First-principles data

According to SCAN, tetragonal CaAl₂ZrO₆ (space group P4/mmm) (constrained to the SrAl₂ZrO₆ lattice) has a calculated min. direct gap of 2.811 eV. According to LDA, a 2D sheet of CdH₂O₂ has a conduction band minimum below the vacuum level of 2.1 eV. According to EAM (force field), monoclinic Fe₂CoNi (space group P2/m) (remark: without LO-TO splitting) has a highest-frequency Γ mode without LO–TO splitting of 306 1/cm. At the r2SCAN level, tetragonal ordered Sc₀.₅Al₀.₅N (space group P4/mmm) shows an E_form of -1.6 eV atom⁻¹. According to PET-OMat-S (machine-learned potential), rhombohedral CrV₃O₆ (space group R3) (remark: without LO-TO splitting) has a highest-frequency Γ mode without LO–TO splitting of 642 1/cm. According to PBE+D3(BJ), PtS2 (space group P-3m1) (remark: without LO-TO splitting) has a highest-frequency Γ mode without LO–TO splitting of 332 1/cm. Measurements on PtS2 (P-3m1) find a highest zone-centre phonon of 343 cm⁻¹ (film, Raman). According to r2SCAN, cubic MoSi₂ (space group Fm3̄m) has a volume per atom of 17 Å³ per atom. As measured, MoSi2 (I4/mmm) has a volume of 13.42 Å³/atom (diffraction). According to PBE, monoclinic NbTi₃O₈ (space group C2/m) (remark: doubtful: it includes the strain energy of another functional's geometry) has an E_form of -2.9 eV atom⁻¹. At the PBE level, monoclinic LaTaO₄ (space group P2/c) (constrained to the YTaO₄ lattice) shows an electron effective mass of 1.55 m_e. At the LDA level, monoclinic AuB₃P₃ (space group Pm) shows a volume per atom of 16 Å³ per atom. At the r2SCAN level, a 2D sheet of TiTe₂ (remark: doubtful) shows an E_vac − E_F of 5.0 eV. At the PET-OMAD-S (machine-learned potential) level, delafossite CuTaN₂ (biaxial ε_∥ = +1.6%, (101̄0) plane) shows an E_strain of 8.559 meV per atom and an average in-plane stress (σ_xx + σ_yy)/2 (tensile > 0) of 6.873 GPa. According to rev-vdW-DF2, PdSeS (space group P21/c) has a G_VRH of 23.62 GPa, a Young's modulus (Voigt–Reuss–Hill average) of 61.38 GPa, a Hill-averaged Poisson ratio of 0.299, a polycrystalline P-wave velocity of 3.705 km/s, a polycrystalline shear wave velocity of 1.982 km/s and a Debye temperature Θ_D from the average sound velocity of 242.7 K. According to HSE06@PBE, monoclinic AuGaO₃ (space group C2/c) has a calculated band gap E_g of 2.8 eV. At the optB86b-vdW level, Ti2AgCu3 (space group P3m1) shows an E_form of 0.1 eV atom⁻¹. According to SevenNet-0 (machine-learned potential), trigonal Zn₃S₂Te (space group P3m1) has an elastic modulus C44 of 17.91 GPa, a Hill-averaged Poisson ratio of 0.350, a polycrystalline P-wave velocity of 4.348 km/s, a polycrystalline shear wave velocity of 2.087 km/s and a Debye temperature Θ_D from the average sound velocity of 245.1 K. At the PBEsol level, trigonal AgIn (space group P3m1) (remark: doubtful) shows a N(E) within ~0.2 eV of E_F of 0.309 states/eV per atom. At the PW91 level, hexagonal CrSi₂ shows a bulk modulus B_0 of 195 GPa. Experimentally, it has a bulk modulus of 172 GPa (single crystal). At the PBEsol level, orthorhombic CuInPCl (space group I2₁2₁2₁) (+2% biaxial (001) strain at constant perpendicular cell length) shows an average distance from each atom to its closest neighbor of 2.372 angstrom, a shortest P nearest-neighbour distance of 2.214 angstrom and a longest P bond length in the first coordination shell of 2.495 angstrom. According to PBEsol, In3GaO6 (space group R3) (-3% biaxial strain in the (0001) plane, other dimensions held) (remark: doubtful) has an E_strain of 34.21 meV per atom. At the TPSS level, orthorhombic HfZr₃Ti₂N₆ (space group Amm2) shows a N(E) within ~0.4 eV of E_F of 0.363 states/eV per atom. According to LDA, TaRu3 (space group Pm-3m) has a N(E) within ~0.2 eV of E_F of 1.058 states/eV per atom and a mean Fermi speed of 5.057 10⁵ m/s. At the r2SCAN level, TiGaO3 (space group R3c) shows a magnetic moment of 0.2 μB/atom. At the r2SCAN level, rhombohedral ordered GeSe₀.₄Te₀.₆ (space group R3̄m) shows an E_form of 0.0 eV atom⁻¹.